Calculated properties

| crystal | symmetry | system | method | remark | result | experiment |
|---|---|---|---|---|---|---|
| SnSi3CGe3 | No. 156 | - | PBE | - | density of electronic states g(E) within roughly 0.4 eV on either side of the Fermi level 0.063 states/eV per atom | - |
| Ga5InN6 | No. 156 | substitutional lead impurity at the gallium site (Pb_Ga) (site 1 of 5), sublattice concentration 1/15 | r2SCAN | doubtful: the moment doesn't fit the electron count, so bands are partly filled on this k-mesh | net spin magnetic moment per cell 0.875 Bohr magnetons; highest spin magnetic moment among all atomic sites 0.161 Bohr magnetons | - |
| LiPF6 (lithium hexafluorophosphate) | No. 148 | neutral lithium self-interstitial (Li_i), biaxial ε_∥ = +3%, (0001) plane in the ordered lattice's basis, cell size 32 atoms | MS2 | - | net spin magnetic moment per cell 1 Bohr magnetons; highest spin magnetic moment among all atomic sites 0.365 Bohr magnetons | - |
| W2SSe3 | P2/m | - | PBE+D3(BJ) | - | length of lattice vector a 5.616 Å; lattice parameter b 3.246 Å; c-axis lattice parameter 12.64 Å; crystal density 9.174 g/cm^3; average nearest-neighbor distance ⟨d_NN⟩ 2.469 Å; conventional unit cell angle β 90.50 ° | - |
| GeSi5N8 | Pm | neutral N vacancy (site 3 of 8), 28-atom cell | PBEsol | doubtful | computed largest energy gap near the Fermi level 1.016 eV | - |
| GeO2 (germanium oxide) | No. 96 | (100) surface plane, 10.0 Å thin film | HSE06 | - | computed direct band gap 4.984 eV | bulk GeO2 (rutile, P42/mnm): band gap = 4.68 eV (10 K, optical absorption) |
| HfZr2CN2 | No. 107 | (110) surface plane, 9.2 Å thin film | PBE | - | average nearest-neighbor distance ⟨d_NN⟩ 2.205 Å; slab thickness d between the centres of the outermost atoms 7.109 Å; minimum interatomic distance 2.098 Å | - |
| SnSiGe2 | No. 156 | (11-20) surface plane, H-capped slab of thickness 8.2 Å | PBE | - | IP 4.76 eV | - |
| zinc-blende SiGe | - | (110) surface plane, H-capped slab of thickness 11.7 Å | PBEsol | - | computed direct band gap 0.884 eV | - |
| GaSe (gallium(II) selenide) | - | substitutional arsenic impurity at the selenium site (As_Se) in a sheet, sublattice concentration 1/18 | HSE06@PBE | - | IP 5.84 eV | - |
| HfZrN2 | P4/mmm | Pb substituting for Zr, under +1% of biaxial strain in the (001) plane, 25% Pb | r2SCAN | - | density of electronic states g(E) within roughly 0.4 eV on either side of the Fermi level 0.286 states/eV per atom | - |
| Ti3CN2 | Immm | (001) surface, 13.6 Å film | PBE | - | density of electronic states g(E) within roughly 0.2 eV on either side of the Fermi level 0.401 states/eV per atom | - |
| LuRu2Si2 | No. 139 | neutral ruthenium-on-lutetium antisite defect (Ru_Lu), supercell of 25 atoms | PBEsol | - | density of electronic states g(E) within roughly 0.4 eV on either side of the Fermi level 0.522 states/eV per atom | - |
| BiSbN2F2 | No. 15 | sheet, layer number N = 1 | LDA | - | energy of cleavage 0.42 J/m^2 | - |
| Al6O | No. 166 | substitutional fluorine impurity at the oxygen site (F_O), sublattice concentration 1/4 | r2SCAN | - | energy of substitution 1.69 eV | - |
| Ag4BrCl3 | P-43m | - | HSE06+D3(BJ) | - | computed band-gap energy 2.63 eV | - |
| SnSiO4 | No. 31 | (100) surface plane, 7.5 Å thin film | PBE+D3(BJ) | doubtful: it includes the strain energy of another functional's geometry | surface formation energy 1.75 J/m^2 | - |
| β-trilithium antimonide | - | (110) surface plane, 4.6 Å thin film | PBEsol | - | E_vac − E_CBM 2.94 eV | Li3Sb (hexagonal, P63/mmc): electron affinity = 2.9 eV (n-type photocathode) |
| Ta2Si (ditantalum silicide) | No. 140 | neutral tantalum-site vacancy (V_Ta), supercell of 24 atoms | LDA | - | density of electronic states g(E) within roughly 0.4 eV on either side of the Fermi level 0.579 states/eV per atom | - |
| ThAl4C4 | No. 87 | neutral aluminum-site vacancy (V_Al), 27-atom cell, chemical potentials of the pure elements | r²SCAN+SOC | doubtful: it includes the strain energy of another functional's geometry | defect formation enthalpy ΔH_f 6.21 eV | - |
| Pt2Al3 | P-3m1 | neutral O interstitial, under -0.8% of biaxial strain in the (0001) plane, 30-atom cell, Al-rich | PBE | doubtful: it includes the strain energy of another functional's geometry | defect formation enthalpy ΔH_f -0.77 eV | - |
| MnFe | No. 123 | (110) surface plane, 6.9 Å thin film | PBEsol | doubtful | surface formation energy 3.82 J/m^2 | - |
| Mg2H2O3 | No. 164 | neutral oxygen self-interstitial (O_i), supercell of 28 atoms | HSE06+D3(BJ) | - | computed largest energy gap near the Fermi level 6.260 eV; computed HOMO-LUMO energy gap ΔE_HL 6.260 eV | - |
| Sn3GeO8 | No. 47 | substitutional phosphorus impurity at the oxygen site (P_O) (site 4 of 4), sublattice concentration 1/16 | LDA | - | net spin magnetic moment per cell 0.910 Bohr magnetons; highest spin magnetic moment among all atomic sites 0.242 Bohr magnetons | - |
| Bi2Te3 (bismuth(III) telluride) | No. 166 | - | GLLB-SC | - | harmonic mean of the directional hole effective masses 0.081 m_e | hole mass = 0.21 m_e (300 K) |
| PtPdTe4 | No. 14 | neutral tellurium-site vacancy (V_Te) (next to 1 Pd, 2 Pt and 1 Te), supercell of 24 atoms | r²SCAN+rVV10 | - | average outward breathing displacement of the defect's nearest neighbours 0.019 Å; greatest distance moved by any host atom 0.265 Å | - |
| Ni | Fm-3m | (311) surface, 11.4 Å film | LDA | - | magnetization M 0.61 μB per atom | - |
| Sr2LaRuO6 | No. 148 | neutral oxygen-site vacancy (V_O), 30-atom cell, chemical potentials of the pure elements | PBEsol | not the ground state | defect formation enthalpy ΔH_f 3.33 eV | - |
| MnP-type PdGe | Pnma | (010) surface, 7.0 Å film | r2SCAN | - | average nearest-neighbor distance ⟨d_NN⟩ 2.458 Å; slab thickness d between the centres of the outermost atoms 5.172 Å; minimum interatomic distance 2.432 Å | - |
| HfZrGeTiO8 | I-4 | - | MACE-MPA-0+D3(BJ) (machine-learned potential) | - | Voigt–Reuss–Hill shear modulus 83.40 GPa; VRH-averaged elastic modulus E 222.7 GPa; elastic stiffness c11 407.3 GPa; elastic stiffness c12 127.6 GPa; elastic stiffness c13 138.2 GPa; elastic stiffness c33 403.1 GPa | - |
| MnFePtCo | No. 99 | (110) surface plane, 8.2 Å thin film | LDA | doubtful: it includes the strain energy of another functional's geometry | surface formation energy 2.42 J/m^2 | - |
| CuAu-type InGaAs2 | - | - | HSE06 | - | computed band-gap energy 0.69 eV | Ga0.5In0.5As (alloy, F-43m): band gap = 0.81 eV |